Calculated properties

Q: What does r²SCAN give for ZrTiNi₂Si₂ in R3m?
A: The Debye temperature from elastic wave velocities is 546.4 K.

Task: estimate the GW (G0W0 from PBE) result for MgHfO₃ in P4mm.
Answer: calculated E_gap 3.42 eV

Q: What does PET-OMat-S (machine-learned potential) give for DyRu₂Pb₂ in I4/mmm?
A: The lowest ω_opt(Γ) (< 0 if imaginary) is -43.50 cm⁻¹.

In experiments on BiSeBr (Pnma), the band gap is 1.5 eV (experimental value quoted from Springer Materials).
Task: estimate the PBE0 result for BiSeBr in P21/m.
Answer: calculated E_gap 2.52 eV

Q: What does HSE03 give for CuFeBr₂I₂ in P1 ((001) in-plane biaxial strain of +2%, no out-of-plane cell relaxation)?
A: The hole effective mass (harmonic mean over directions) is 2.560 m_e and the maximum site-projected spin moment is 3.921 μB.

Q: What does r²SCAN give for Y₆ScInN₈ in P2/m (uniaxially strained by +1.6% along [100], zero transverse strain)?
A: The m_e* is 0.28 m_e.

Task: estimate the PBEsol result for Mg2Hg2SSe3 in R3m (+0.75% uniaxial strain along [1-100]).
Answer: mean atomic volume 26.7 Å3/atom

Task: estimate the r²SCAN result for Nb₂RuCo₃ in R3̄m.
Answer: mean atomic volume 13.2 Å3/atom

Q: What does r²SCAN give for BaSr₂Zn₄ in Immm?
A: The N(E) within ~0.2 eV of E_F is 0.832 states/eV per atom.

Task: estimate the r²SCAN result for K₂SiAsP in Ima2.
Answer: m_e* 0.78 m_e

In experiments on C18H10Cl2O2S2 (P-1) at ambient pressure, the optical gap is 2.08 eV (295 K, optical spectroscopy).
Q: What does GW (G0W0 from HSE06) give for C18H10Cl2O2S2 in P-1 (at 3 GPa)?
A: The calculated E_gap is 2.86 eV.

Task: estimate the r²SCAN result for WMo₂Se₆ in P6̄m2 ((0001) plane strained biaxially by -3%).
Answer: m_e* 0.47 m_e